Calculated properties

Compound	Space group	System	Functional	Remark	Atomic volume [Å³ per atom]	measured
rhombohedral C5PbSi4	R3m, no. 160	-1.2% biaxial strain in the (0001) plane	PBE	-	11.7	-
Mg3Cu3As4	P-43m	-	PBE	-	20.9	-
CdGe2Br6	P-3m1	-	rVV10	-	29.8	-
trigonal AsAuClSc	P3m1, no. 156	-	LDA	doubtful: it relaxed to a cell whose proportions differ from the given one's by over 8%	22.1	-
tetragonal Al2CoNi	P4/mmm, no. 123	at 12 GPa	MEAM (force field)	doubtful: it relaxed to a cell whose proportions differ from the given one's by over 8%	11.1	-
orthorhombic LiNa2Te3	Cmcm, no. 63	-	PET-OMat-S (machine-learned potential)	-	30.7	-
tetragonal Co2Fe5MnNi2	P4/mmm, no. 123	-2% uniaxial strain along [100]	CHGNet 0.3.0 (machine-learned potential)	-	11.3	-
8H-ZnS	P63mc	-1.6% biaxial strain in the (0001) plane	PBE	-	19.7	unstrained ZnS (8-layer polytype, P63mc): volume = 19.71 Å³/atom (diffraction)
monoclinic Cu2O2Pb	C2/c, no. 15	-	PBEsol	-	14.5	volume = 15.08 Å³/atom (diffraction)
KNO3	R3m	-	PBE	-	16.6	volume = 15.53 Å³/atom (298 K, diffraction)
tetragonal HfO7Sr3Ti	I4mm, no. 107	+0.75% uniaxial strain along [001]	PBEsol	-	13.7	-
cubic Al3As4Ga	P-43m, no. 215	-0.75% biaxial strain in the (111) plane	PBEsol	-	22.6	-
brookite TiO2	Pbca	-0.5% uniaxial strain along [010]	PBE	-	11.0	unstrained TiO2 (Pbca): volume = 10.72 Å³/atom (diffraction)
monoclinic Cr2FeS2Se2	C2/m, no. 12	-	MACE-MPA-0 (machine-learned potential)	-	17.8	-
TiTa5Ru6	P2/m	-1% biaxial strain in the (010) plane	r2SCAN	-	15.4	-
tetragonal HfO6RuSr2	P4/mmm, no. 123	-	PBE	-	13.3	-
tetragonal HfN2Zr	P4/nmm, no. 129	-	PBE	-	11.9	-
monoclinic Mg4SSeTe2	Pm, no. 6	Pm order with 46% unlike pairs	PET-OMAD-S (machine-learned potential)	-	28.5	-
rock-salt ZrC	Fm-3m	-	PBEsol	-	12.7	volume = 12.98 Å³/atom (298 K, diffraction)
L12-ordered AuFe3	-	-	r2SCAN	-	13.7	-
trigonal CuGaOTe	P3m1, no. 156	-	PBEsol	-	18.1	-
β-TaNO	P21/c	-2.4% uniaxial strain along [001]	CHGNet 0.3.0 (machine-learned potential)	-	10.8	unstrained TaNO (P21/c): volume = 10.66 Å³/atom (diffraction)
fct CoPt	-	no spin	PBE	-	13.0	CoPt (P4/mmm): volume = 13.34 Å³/atom (diffraction)
La4O3S3	P2/m	at 3 GPa	PET-MAD-S 1.6 (machine-learned potential)	-	20.9	-
monoclinic Nb2ReTi	P2/m, no. 10	-1.2% biaxial strain in the (001) plane	PBEsol	-	16.0	-
trigonal As2BiGa2In	P3m1, no. 156	-	LDA	-	26.7	-
orthorhombic NiSn	Pnma, no. 62	-2.25% uniaxial strain along [001]	PBEsol	-	16.1	unstrained NiSn (P63/mmc): volume = 18.18 Å³/atom (diffraction)
trigonal IrRu6	P-3m1, no. 164	+1.6% biaxial strain in the (10-10) plane	SevenNet-0 (machine-learned potential)	-	14.2	-
rhombohedral AlGaN2	R3m, no. 160	R3m order with 50% unlike pairs	SevenNet-0 (machine-learned potential)	-	11.2	-
tetragonal BN2Sc	P4/mmm, no. 123	-	SCAN	-	9.3	-
orthorhombic CdHgSeTe	Amm2, no. 38	-	PBEsol	-	26.5	-
orthorhombic S4TiW	Imma, no. 74	at 10 GPa	GFN1-xTB (tight binding)	-	14.7	-